Computed values

Q: What does rev-vdW-DF2 give for ordered CoCl<sub>1.5</sub>I<sub>1.5</sub> (space group Amm2)?
A: The mass per unit volume is 4.694 g cm⁻³, the average nearest-neighbor distance is 2.388 Å, the lattice parameter along the a axis is 5.930 Å, the b lattice parameter is 11.22 Å, the c is 6.435 Å and the mean Co-site bond distance (CN = 8) is 2.557 Å.

Task: estimate the DFT (LDA) result for Mg3HgS2Se2 (space group Cm) (on the lattice of Cd3HgS2Se2) (remark: doubtful).
Answer: m<sub>h</sub>* (harmonic average over directions) 0.463 m_e

Q: What does PBE0 give for K3Cl2Br (space group P-3m1)?
A: The computed lowest direct band-gap energy E<sub>dir</sub> is 6.762 eV.

Q: What does DFT-PBE give for CoPdNi (space group P3m1) (-1% biaxial strain in the (11-20) plane)?
A: The density of electronic states g(E) within roughly 0.2 eV on either side of the Fermi level is 1.261 states/eV per atom, the avg. Fermi velocity v<sub>F</sub> is 2.916 10⁵ m/s, the spin polarization P close to the Fermi level is -73.22 %, the largest single-site spin moment (m<sub>max</sub>) is 1.856 μB, the total energy per atom referenced to zero strain is 2.823 meV per atom and the mean in-plane stress σ<sub>∥</sub> (positive = tensile) is -3.469 GPa.

Task: estimate the DFT-PBEsol result for Fe2SeTe (space group P-6m2) (+1.5% uniaxial strain along [1-100]).
Answer: total magnetic moment per atom 0.85 μB/atom

Q: What does DFT-PBEsol give for antifluorite Mg<sub>2</sub>Ge (space group Fm-3m)?
A: The mass per unit volume is 3.118 g cm⁻³, the average nearest-neighbor distance is 2.758 Å, the lattice parameter along the a axis is 6.368 Å and the mean Ge-site bond distance (CN = 8) is 2.758 Å.
As measured, Mg2Ge (Fm-3m) has a density of 3.09 g/cm³ (298 K) and a = 6.38 Å (300 K).

Q: What does DFT-PBEsol give for willemite-II Si<sub>3</sub>N<sub>4</sub> (space group I-43d)?
A: The min. optical phonon freq. at Γ (imag. as negative) is 273.1 cm⁻¹.

Q: What does PW91 give for Hf2Ti2VN5 (space group I4mm)?
A: The density of electronic states g(E) within roughly 0.2 eV on either side of the Fermi level is 0.471 states/eV per atom.

Task: estimate the DFT (r2SCAN) result for VHfSSe<sub>3</sub> (space group P3m1) (spins ferromagnetic).
Answer: density of electronic states g(E) within roughly 0.4 eV on either side of the Fermi level 0.348 states/eV per atom, spin polarization P close to the Fermi level 72.72 % and largest single-site spin moment (m<sub>max</sub>) 1.384 μB

Q: What does DFT-PBEsol give for OsAl<sub>2</sub> (space group I4/mmm)?
A: The average volume per atom is 13.8 Å³/atom.

Q: What does PBE+D3 give for wurtzite InAs (+1% biaxial strain in the (11-20) plane) (remark: without LO-TO splitting)?
A: The highest optical phonon frequency at Γ is 206 cm⁻¹.
Experimentally, InAs (P63mc) has a highest zone-centre phonon of 217.2 cm⁻¹ (nanostructure, 78 K, Raman scattering).

Task: estimate the DFT (r2SCAN) result for Mn<sub>2</sub>AlP<sub>2</sub> (space group Cmmm) (remark: doubtful: it includes the strain energy of another functional's geometry).
Answer: ΔH<sub>f</sub> 0.03 eV per atom